Simulation summary

the Rh-Cu-Al compound RhCu$_{2}$Al$_{4}$ (R$\bar{3}$m) was studied in PBEsol, where its E$_{f}$ equals -0.44 eV atom⁻¹.

Within BEEF-vdW, CdHg5S4Se2 (P1) is found to have an atomic volume of 27.8 Å3/atom.

Within PBEsol, the Hf-Rh-Zn-Ga compound Hf$_{3}$Rh$_{6}$Zn$_{2}$Ga (Immm) is found to have a DOS near E$_{F}$ (about ±0.4 eV) of 0.454 states/eV per atom, a polycrystalline shear modulus in the Voigt-Reuss-Hill approximation of 44.90 GPa, a modulus of elasticity (Hill average) of 125.6 GPa, an ω$_{max}$(Γ) of the simulation cell of 206.6 cm⁻¹, an E$_{mix}$ (ref. HfRh$_{2}$Zn and HfRh$_{2}$Ga, both Fm$\bar{3}$m) of -3.983 meV/atom and a Poisson's ratio (Voigt–Reuss–Hill average) of 0.398.

strontium cadmium bismuth fluoride (SrCdBiF) (P4/nmm) (+2% uniaxial strain along [110]) was studied in HSE06, where its wavenumber of the lowest-lying optical phonon at the Brillouin zone centre (negative if imaginary) equals 45.82 cm⁻¹.

the Hf-Au compound HfAu$_{4}$ (I4/m) (+1% uniaxial strain along [001]) was studied in HISS, where its wavenumber of the lowest-lying optical phonon at the Brillouin zone centre (negative if imaginary) equals 79.15 cm⁻¹.

Within r2SCAN, ordered Sn$_{0.5}$Si$_{0.5}$O$_{2}$ (I$\bar{4}$) (+3% biaxial strain in the (001) plane) is found to have a wavenumber of the lowest-lying optical phonon at the Brillouin zone centre (negative if imaginary) of 119.4 cm⁻¹.

PbNbO3 (Pm-3m) was studied in r2SCAN, where its E$_{f}$ equals -2.17 eV atom⁻¹.

In experiments on unstrained BaSi2 (P-3m1), the volume is 25.20 Å³/atom (diffraction). Within r2SCAN, SrSi2-type barium silicide (-1.2% biaxial strain in the (001) plane) is found to have an atomic volume of 25.2 Å3/atom.